Calculated properties

Within r2SCAN, Y2Th3MoO12 (space group P4/nbm) is found to have a valence-band DOS effective mass of 5.68 m_0, a vertical energy spacing from the valence band edge to the next band below of 0.02 eV, a minimum energy spacing between the highest and second-highest valence bands near the band edge of 0.00 eV and a splitting between the spin-up and spin-down valence band maxima of 0.00 eV.

Zr2Pt (space group #139) was studied in phonons alone in PBEsol, at 300 K, where its electron MFP at room temperature equals 8.2 nm.

YRh5 (space group #191) was studied in r2SCAN (remark: the magnetic order is undecided), where its total magnetic moment per atom equals 0.0 Bohr magnetons per atom.

Within r2SCAN+rVV10, RbTl2BSe3 (space group #198) is found to have a volume of 30 Å3/atom.

ordered LaGe2.5Si0.5 (space group #38) was studied in r2SCAN+rVV10, where its formation enthalpy equals -0.5 eV atom⁻¹.

AgNbO3 (space group #148) was studied in derived from a calculation of effective masses (r2SCAN on PBE0's structure, without spin-orbit coupling), where its electron Fermi surface complexity factor equals 3.3.

SrAg (space group #62) was studied in r2SCAN+rVV10, where its volume equals 31 Å3/atom. In the lab, it shows a volume of 31.64 Å³/atom (diffraction).

InSiHS (space group #11) was studied in r2SCAN+rVV10, where its vertical energy spacing from the valence band edge to the next band below equals 0.02 eV, its minimum energy separation to the next conduction band for states near the CBM equals 0.01 eV, its minimum energy spacing between the highest and second-highest valence bands near the band edge equals 0.00 eV, its abs(E_c↑ − E_c↓) equals 0.00 eV, its splitting between the spin-up and spin-down valence band maxima equals 0.00 eV and its hole effective mass averaged in the layer plane equals 0.30 m_0.